Computed values

Tl$_4$CdI$_6$ [P4/mnc, #128] / RPBE (remark: it relaxed far from the starting structure) / volume 50 Å³/atom [experiment: volume 37.12 Å³/atom (diffraction)]
ReB$_4$ (rhenium tetraboride) [P6$_3$/mmc, #194] / rev-vdW-DF2 / bulk modulus 313 GPa
bcc chromium metal / AM05 / isotropic shear modulus 137 GPa / isotropic Young's modulus 353 GPa / isotropic Poisson's ratio 0.292 / elastic constant C11 540 GPa / elastic constant C12 154 GPa / elastic constant C13 154 GPa [experiment: shear modulus 115.2 GPa (polycrystal, 293 K), Young's modulus 279 GPa (293 K), Poisson's ratio 0.21 (293 K), C11 350 GPa (bcc), C12 67.8 GPa (bcc, single crystal, 298 K, adiabatic)]
LuCd4O(BO3)3 [Cm] / GGA-PBE / lattice constant a 8.006 Å / lattice constant b 15.910 Å / lattice constant c 3.492 Å / cell angle β 100.01 degrees
orthorhombic perovskite strontium zirconium oxide [Pnma, #62], geometry optimized with r2SCAN / DD-r2SCANH with spin-orbit coupling / calculated band gap 6.3 eV
InCl$_3$ (indium(III) chloride) [C2/m, #12] / BLYP (remark: it relaxed far from the starting structure) / volume 53 Å³/atom
BiO(IO$_3$) (bismuth oxide iodate) [Pca2$_1$, #29] / r2SCANh / volume 15 Å³/atom [experiment: volume 14.96 Å³/atom (296 K, diffraction)]
Cs$_2$ZnGe$_3$Te$_8$ [P2$_1$2$_1$2$_1$, #19] / BEEF-vdW / calculated least direct gap 0.54 eV [experiment: band gap 1.07 eV (orthorhombic)]
langbeinite-type thallium cadmium sulfate / MS2 / lattice constant a 10.398 Å [experiment: a = 10.385 Å (langbeinite)]
szomolnokite (FeSO$_4$·H$_2$O) / LDA / isotropic shear modulus 28.3 GPa / isotropic Young's modulus 74.4 GPa / isotropic Poisson's ratio 0.313 / elastic constant C11 188 GPa / elastic constant C12 79.3 GPa / elastic constant C13 45.9 GPa
Eu$_3$S$_4$ (europium(II,III) sulfide) [I$\bar{4}$3d, #220] / r2SCAN0 / calculated band gap 0.3 eV [experiment: optical gap 1.7 eV (Th3P4 type, optical absorption edge)]
M'-YTaO4 [P2/c] / r2SCAN0 / calculated band gap 6.9 eV [experiment: optical gap 5.1 eV (at an unstated temperature, from absorption and luminescence, on a powder)]
Pb$_2$V$_2$O$_5$(SeO$_3$)$_2$ [P$\bar{1}$, #2] / r²SCAN / cohesive energy 4.71 eV per atom
h-lutetium manganite [P6$_3$cm, #185] / AM05 / isotropic shear modulus 76.1 GPa / isotropic Young's modulus 198 GPa / isotropic Poisson's ratio 0.303 / elastic constant C11 228 GPa / elastic constant C12 115 GPa / elastic constant C13 128 GPa
Ba₂CuO₆Te [C2/m, No. 12] / GGA-PBE (remark: it relaxed far from the starting structure) / lattice constant a 10.751 Å / lattice constant b 5.717 Å / lattice constant c 10.233 Å / cell angle β 105.67 degrees
lorandite (TlAsS$_2$) / BEEF-vdW / volume 31 Å³/atom [experiment: volume 25.86 Å³/atom (diffraction)]
Bi2O2Se [I4/mmm] / r²SCAN / static dielectric constant 680 [experiment: static permittivity 510 (in the basal plane, oscillator fit to far-infrared reflectivity)]
Ba$_2$YCu$_4$O$_8$ (Y-124) [Cmmm, #65] / BLYP / lattice constant a 3.927 Å / lattice constant b 28.203 Å / lattice constant c 3.925 Å [experiment: a = 3.842, c = 27.235 Å (orthorhombic Y124, Ammm, ceramic, Ammm setting, X-ray diffraction, on the paper's own axes)]
ZrAu$_2$ [I4/mmm, #139] / HSE06 (remark: in its own antiferromagnetic order) / magnetic moment 0.0 μB/atom
scheelite-type BaMoO4 [I41/a] / rev-vdW-DF2 / isotropic shear modulus 25.5 GPa / isotropic Young's modulus 67.4 GPa / isotropic Poisson's ratio 0.320 / elastic constant C11 96.0 GPa / elastic constant C12 55.5 GPa / elastic constant C13 44.2 GPa
L12 ThRh$_3$ / B3LYP / magnetic moment 0.0 μB/atom
γ-Ag2WO4 [Fd-3m], on the r2SCAN structure / r2SCAN with independent particles and HSE06's gap, where absorption reaches 1 per μm / calculated optical gap 4.29 eV [experiment: band gap 3.21 eV (powder, diffuse reflectance)]
rock-salt CaO [Fm-3m] / HSEsol / bulk modulus 123 GPa [experiment: bulk modulus 112 GPa (300 K, adiabatic)]
Rb$_2$AgVS$_4$ [Fddd, #70], r2SCAN+rVV10 optimized structure / G0W0@r2SCAN / calculated band gap 2.8 eV
EuZn$_2$P$_2$ [P$\bar{3}$m1, #164] / PBE0 / spin moment of Eu 6.89 μB
orthorhombic lead hafnate [Pbam, #55] / r2SCAN+rVV10, corrected for spin-orbit coupling / calculated least direct gap 2.82 eV [experiment: band gap 3.4 eV (perovskite, optical measurement)]
orthorhombic ZnSiN2 [Pna21], on the r2SCAN structure / G0W0@HSE06 / calculated least direct gap 5.88 eV
CdP4 [P21/c] / r²SCAN / volume 21 Å³/atom [experiment: volume 20.67 Å³/atom (diffraction)]
Tl$_2$TeI$_6$ [P2$_1$/c, #14] / HSE06 / volume 42 Å³/atom [experiment: volume 40.12 Å³/atom (diffraction)]
Fe$_2$(SeO$_3$)$_3$ (ferric selenite) [P6$_3$/m, #176] / PET-OMATPES (a learned potential that was trained on r2SCAN), at its own relaxed structure and not DFT's / volume 14 Å³/atom [experiment: volume 14.04 Å³/atom (293 K, diffraction)]
YCl3 [C2/m], on the r2SCAN+rVV10 structure / AFQMC / cohesive energy 4.74 eV per atom [experiment: cohesive energy 4.64 eV per atom (heats of formation)]
diamond cubic silicon / r2SCAN+D3 / electronic permittivity 11.7 [experiment: electronic permittivity 11.7 (diamond, 300 K)]